Calculations on a (110)-oriented surface of SC16 gallium arsenide (space group Pa3̄) (slab thickness = 7.3 Å) with DFT (LDA) (remark: doubtful: the cells may differ in a second way, such as a distortion that only some of them made, so their differences needn't come from the stated change) yield a specific surface energy of 0.76 J m⁻². Measurements on GaAs (zinc-blende, F-43m) find a surface energy of 0.86 J/m² ((110) face). With DFT-PBE, we obtain for Ga₂S₃ (gallium(III) sulfide) (space group R3̄c) a mean atomic volume of 18.7 Å³/atom. In experiments on Ga2S3 (Cc), the volume is 21.34 Å³/atom (294 K, diffraction). Calculations on a 2D sheet of BiSbSeTe₂ (space group C2/m) (1-layer-thick film) with HSE06@PBE yield a theoretical direct gap E_g,dir of 1.469 eV. Calculations on a (101̄0) slab of AlAs (aluminum arsenide) (thickness ≈ 14 Å) with hybrid DFT (HSE06) yield a theoretical direct gap E_g,dir of 2.324 eV. With PET-MAD-S 1.6 (machine-learned potential), we obtain for a (010)-oriented surface of S₂SeTi₃ (space group Cm) (slab thickness = 8.2 Å) a specific surface energy of 1.48 J m⁻². Calculations on a (110)-oriented surface of zincblende gallium phosphide (space group F4̄3m) (slab thickness = 5.8 Å) with PBE0@PBE yield a theoretical band-gap energy of 1.79 eV. In experiments on bulk GaP (F-43m), the band gap is 2.24 eV (300 K). Calculations on a 2D sheet of Bi₃S₃SbTe₃ (space group Pm) (1-layer-thick film) with HSE06@PBE yield a theoretical direct gap E_g,dir of 1.587 eV. With DFT-PBEsol, we obtain for a neutral O interstitial in Cu2Zn (space group I4/mmm) (27-atom cell) a maximum atomic displacement in the host lattice of 0.223 angstrom. With DFT-PBEsol, we obtain for the (100) surface of Sr4CuCoN4 (space group C2/m) (6.2 Å film) a VBM depth below vacuum of 2.03 eV. Calculations on the (001) surface of MnP-type VAs (space group Pnma) (12.5 Å film) with DFT-PBE yield an average nearest-neighbour interatomic distance of 2.449 angstrom, a film thickness t from the outermost nuclear positions of 11.97 angstrom and a shortest interatomic distance of 2.414 angstrom. With DFT-PBEsol, we obtain for a (112̄0) slab of C₂WZr (thickness t ≈ 9 Å (ordered-cell indices), Ti substitution at the outermost W sites) an average nearest-neighbour interatomic distance of 2.142 angstrom, a thickness excluding van der Waals radii of 7.868 angstrom and a nearest-neighbour distance from a substitution site to the rest of the slab of 2.042 angstrom. With r2SCAN+rVV10, we obtain for MoNbS₅Se₃Sn₂ (space group Cm) a mean atomic volume of 23.2 Å³/atom. With DFT-PBEsol, we obtain for a (010)-oriented surface of monoclinic hafnium oxide (slab thickness = 7.7 Å) an average nearest-neighbour interatomic distance of 2.014 angstrom, a film thickness t from the outermost nuclear positions of 6.756 angstrom and a shortest interatomic distance of 1.921 angstrom. Calculations on a 2D sheet of ordered In₀.₅Ga₀.₅S₀.₅Se₀.₅ (space group R3m) (2-layer-thick film) with PBEsol+D3(BJ) yield a theoretical band-gap energy of 1.08 eV. Calculations on a Vac_Sn[0] center in Se₄SnTa (space group P2/m) (24-site supercell) with PBE+D3(BJ) yield an electronic DOS in a window of about ±0.4 eV centered on the Fermi energy of 0.380 states/eV per atom. Calculations on trirutile-type Bi₂MgO₆ with r2SCAN+D3(BJ) yield a formation energy per atom of -1.43 eV/atom. Calculations on the (11-20) surface of Cs4RhCuC4 (space group P-3m1) (8.4 Å film) with DFT (LDA) yield an electron affinity (EA) of 0.94 eV. With PBE+D3(BJ), we obtain for wurtzite-derived zinc silicon nitride a mean atomic volume of 10.4 Å³/atom. With DFT-PBEsol, we obtain for ScTaGaAl (space group Pmm2) a B_0 of 119 GPa. Calculations on an As_C center (next to 3 Si and 1 Ta) in C₂SiTa (space group P3m1) (1 of 18 replaced) with DFT-PBE yield an electronic DOS in a window of about ±0.4 eV centered on the Fermi energy of 0.353 states/eV per atom. With rev-vdW-DF2, we obtain for a Sb_Te center in cinnabar-type cadmium telluride (space group P3₁21) (1 of 12 replaced) (remark: doubtful: it includes the strain energy of another functional's geometry) an energy of substitution of 1.27 eV. Calculations on the (010) surface of GaAlAsP (space group Cm) (17.7 Å film) with DFT-PBEsol yield an electron affinity (EA) of 4.41 eV. With PET-OMat-S (machine-learned potential), we obtain for a (112̄0)-oriented surface of SiC₂ (silicon dicarbide) (space group P3̄m1) (slab thickness = 8.7 Å) a specific surface energy of 1.82 J m⁻². With DFT-PBEsol, we obtain for ordered Mg₀.₄Hg₀.₄Zn₀.₂Te (space group Cm) an electron effective mass of 0.07 m_0. With DFT-PBE, we obtain for ordered Ba₀.₂₅Sr₀.₂₅Ca₀.₅TiO₃ (space group I4/mmm) a volumetric mass density of 4.705 g/cc, an average nearest-neighbour interatomic distance of 2.108 angstrom, a unit cell dimension a of 5.562 angstrom, a cell parameter along the c axis of 15.71 angstrom, a Ba–neighbour distance averaged over the 12 closest atoms of 2.825 angstrom and a Sr–neighbour distance averaged over the 12 closest atoms of 2.805 angstrom. Calculations on Ag3NbTeS3 (space group R3m) with HSE06@PBE yield a theoretical band-gap energy of 2.49 eV. Calculations on a sheet of Ta2WS6 (space group Cm) (2 layers) with DFT (LDA) yield an electronic DOS in a window of about ±0.2 eV centered on the Fermi energy of 0.545 states/eV per atom. Calculations on ordered InAl₀.₅Ga₀.₅MgO₄ (space group Pm) with DFT-PBE yield an electron effective mass of 0.27 m_0. With DFT (r2SCAN), we obtain for a Vac_P[0] center (next to 2 P) in ordered CdAs₀.₅P₁.₅ (space group C2) (24-site supercell) a maximum atomic displacement in the host lattice of 0.653 angstrom. Calculations on a (112̄0)-oriented surface of AgCo (space group P6̄m2) (slab thickness = 7.9 Å) with DFT (LDA) yield an average nearest-neighbour interatomic distance of 2.399 angstrom, a film thickness t from the outermost nuclear positions of 6.997 angstrom and a shortest interatomic distance of 2.194 angstrom. Calculations on ordered Mg₂AsBr₀.₅Cl₀.₅ (space group P2/m) with DFT-PBE yield an alloy formation enthalpy from the R3̄m parent compounds Mg₂AsBr and Mg₂AsCl of 2.615 meV per atom. Calculations on a (001)-oriented surface of HfO₄Sn (space group P2₁/c) (slab thickness = 5.4 Å) with PBE0@PBE yield a VBM depth below vacuum of 8.57 eV.